Calculated properties

PET-OMat-S (machine-learned potential) predicts that Li₂HfCoP₂ (P-4m2, No. 115) has a V/N of 16.1 Å^3/atom.
MACE-MPA-0+D3(BJ) (machine-learned potential) predicts that Ba₂SrTi₃O₉ (Pm, No. 6) (ε_biax = +1.2% in the (001) plane) has a V/N of 12.8 Å^3/atom.
rev-vdW-DF2 predicts that GeSnO₂ (Pmm2, No. 25) has a calculated band gap of 0.64 eV.
r²SCAN gives ThHg2 (P63/mmc) (-1.2% biaxial strain in the (10-10) plane) a lattice parameter c of 7.508 Å, a density ρ of 13.72 g/cm^3, an average nearest-neighbour interatomic distance of 2.981 Å, a min. Hg–1NN distance of 2.870 Å, a longest center-to-vertex distance in the Hg coordination polyhedron of 3.625 Å and a strain perpendicular to the (10-10) plane of 1.169 %. Experimentally, unstrained ThHg2 (CaIn2 type, P63/mmc) has a = 4.822, c = 7.438 Å.
LAK gives Pb₃HfZr₂O₉ (Cmmm, No. 65) (remark: doubtful) a me* of 0.32 mₑ.
rigid-ion Morse (force field) predicts that ZnSiO3 (Imm2) (started as Cm) has a V/N of 9.1 Å^3/atom. As measured, ZnSiO3 (C2/c) has a volume of 11.05 Å³/atom (diffraction).
GGA-PBE gives TaNbO₅ (P2₁/m, No. 11) a formation energy per atom of -2.77 eV per atom.
r²SCAN+rVV10 gives Hf₃S₅Se (P3m1, No. 156) a formation energy per atom of -1.83 eV per atom.
PET-OMat-S (machine-learned potential) predicts that MgSe (magnesium selenide) (P6₃mc, No. 186) (shear strain of +2.4% between the [11-20] and [1-100] directions) has an elastic strain energy of 0.750 meV per atom and a σ_shear of 0.366 GPa.
GGA-PBEsol predicts that Zn₅Se₂Te₃ (R3m, No. 160) (ε_biax = -1.2% in the (0001) plane) has an elastic strain energy of 2.828 meV per atom and an average in-plane normal stress (+ tensile, − compressive) of -1.387 GPa.
PET-OMat-S (machine-learned potential) predicts that a two-dimensional (2D) nanosheet of GeBi₂S₂Te₂ (in-plane uniaxial ε = +1.6%, ⊥ shortest lattice translation) (remark: without LO-TO splitting) has a highest-frequency Γ mode without LO–TO splitting of 219 cm⁻¹.
HSE gives a two-dimensional (2D) nanosheet of PtS₂ (platinum(IV) sulfide) a calculated smallest direct gap of 2.737 eV.
Tersoff (force field) gives SiGe (P-6m2, No. 187) (ε_[11-20] = -2%, uniaxial) a V/N of 21.0 Å^3/atom.
MACE-MPA-0 (machine-learned potential) predicts that Li₂CdSnSi₂ (R3m, No. 160) has a Voigt–Reuss–Hill shear modulus of 22.89 GPa, an aggregate Young's modulus Y (VRH) of 58.96 GPa, an elastic stiffness coefficient c11 of 78.38 GPa, an elastic stiffness coefficient c12 of 30.01 GPa, an elastic stiffness coefficient c13 of 28.98 GPa and an elastic stiffness coefficient c33 of 84.23 GPa.
PET-OMat-S (machine-learned potential) gives YCu₂Ge₂ (I4/mmm, No. 139) a V/N of 17.0 Å^3/atom.
GGA-PBE gives Hf₃GeO₈ (P-43m, No. 215) (ε_biax = -2% in the (111) plane) a lattice parameter a of 5.034 Å, a density ρ of 9.593 g/cm^3, an average nearest-neighbour interatomic distance of 1.954 Å, a min. Hf–1NN distance of 2.051 Å, a longest center-to-vertex distance in the Hf coordination polyhedron of 2.439 Å and a strain perpendicular to the (111) plane of 2.382 %.
rev-vdW-DF2 predicts that SnWSe₄ (P2/m, No. 10) (under 1 GPa pressure) has a V/N of 23.3 Å^3/atom.
GGA-PBEsol predicts that Fe₃SO₆ (R3, No. 146) has a formation energy per atom of -0.96 eV per atom.
SevenNet-0 (machine-learned potential) predicts that MgMn3Se4 (P-4m2) has a bulk modulus B0 of 51 GPa.
PET-OMat-S (machine-learned potential) predicts that Au₂SnS₃ (Cc, No. 9) (remark: without LO-TO splitting) has a highest-frequency Γ mode without LO–TO splitting of 342 cm⁻¹.
GGA-PBEsol gives CoAgSn₂ (P-3m1, No. 164) a min. optical phonon freq. at Γ (imag. as negative) of 112.7 cm⁻¹.
vdW-DF-cx predicts that LaGaO3 (Pm-3m) has a calculated band gap of 3.32 eV. In experiments on LaGaO3 (orthorhombic perovskite, Pnma), the band gap is 4.4 eV.
GGA-PBEsol predicts that YSc₂InN₄ (Pmm2, No. 25) (ε_biax = +1.6% in the (001) plane) has an elastic strain energy of 7.791 meV per atom and an average in-plane normal stress (+ tensile, − compressive) of 6.159 GPa.
LDA gives matlockite-type SrFBr (P4/nmm, No. 129) (shear strain of +1.8% between the [001] and [110] directions) a harmonic average of the effective mass of holes over crystal directions of 1.037 mₑ, an elastic strain energy of 0.670 meV per atom and a σ_shear of 0.591 GPa.